Compound  Space group  System  Functional  Average volume per atom [Å³ per atom]  observed
platinum disulfide  #186  -  DFT-LDA  18.0  PtS2 (P-3m1): volume = 18.26 Å³/atom (diffraction)
tristrontium aluminate  #139  under biaxial strain of -1.2% in the (100) plane  r2SCAN meta-GGA  12.8  -
ε-NbN  P63/mmc  -  r2SCAN meta-GGA  10.8  NbN (Fm-3m): volume = 10.57 Å³/atom (diffraction)
CuTi2Te4  #12  -  r2SCAN meta-GGA  24.2  -